Compound  Space group  Case  experiment  Functional  Result
cubic CuNi<sub>2</sub>Si  No. 225  on the lattice of LiNi2Si  -  GGA-PBEsol  calculated electronic band gap 0.00 eV
MgCN2  R-3m  +2.4% biaxial strain in the (0001) plane, other dimensions held  -  MACE-MPA-0 (machine-learned potential)  elastic strain energy 9.470 meV atom⁻¹; mean in-plane normal stress in the tension-positive convention 5.181 GPa
trigonal Al<sub>2</sub>BAs<sub>3</sub>  No. 156  +2.4% shear strain between [1-100] and [0001]  -  GGA-PBEsol  mean nearest-neighbour distance 2.265 Å; smallest first-neighbour distance of aluminum 2.387 Å; maximum first-shell bond length around aluminum 2.467 Å
fluorite-type strontium dichloride  No. 225  at 3 GPa  SrCl2 (Fm-3m) at ambient pressure: volume = 28.30 Å³/atom (diffraction)  PET-OMat-S (machine-learned potential)  atomic volume 27.0 Å³/atom